First-principles data

ScIn2 in P6/mmm
functional: optB88-vdW
density of states within about 0.2 eV of the Fermi level: 0.504 states/eV per atom
mean Fermi velocity: 4.767 10⁵ m/s

Ca₂RhZn₃ in No. 166
functional: HSE06
density of states within about 0.2 eV of the Fermi level: 0.519 states/eV per atom
shear modulus (Hill average): 28.17 GPa
Young's modulus (Hill average): 74.01 GPa
elastic constant C11: 101.3 GPa
elastic constant C12: 47.16 GPa
elastic constant C13: 45.38 GPa

TiIrCoAl in F-43m
functional: PBEsol
density of states within about 0.2 eV of the Fermi level: 0.386 states/eV per atom
mean Fermi velocity: 3.369 10⁵ m/s
spin polarisation near the Fermi level: 71.61 %
shear modulus (Hill average): 96.23 GPa
Young's modulus (Hill average): 251.8 GPa
elastic constant C11: 302.6 GPa

Mo3B4 in Immm, on the lattice of Ta3B4
functional: HSE06
density of states within about 0.2 eV of the Fermi level: 0.394 states/eV per atom

IrRh in No. 187
functional: r2SCAN
density of states within about 0.2 eV of the Fermi level: 1.384 states/eV per atom
mean Fermi velocity: 4.381 10⁵ m/s
Drude plasma energy (mean over directions): 8.279 eV
Drude plasma energy (in the basal plane): 7.969 eV
Drude plasma energy (along c): 8.865 eV
resistivity times mean free path, ρλ (mean over directions): 4.063 10⁻¹⁶ Ω m²

Ba₂Zn₂SiSn in No. 187
functional: mBEEF
density of states within about 0.2 eV of the Fermi level: 0.239 states/eV per atom

cubic perovskite SrFeO3 in Pm-3m
functional: PBEsol+SOC
density of states within about 0.2 eV of the Fermi level: 0.227 states/eV per atom
largest spin moment on one atom: 2.841 μB
largest orbital moment on one atom, in size: 0.024 μB
experimental value: ordered moment = 2.96 μB (cubic perovskite, single crystal, for Fe, 2 K, single-crystal neutron diffraction)

V₂Sn in No. 139
functional: LDA
density of states within about 0.2 eV of the Fermi level: 0.643 states/eV per atom
mean Fermi velocity: 3.420 10⁵ m/s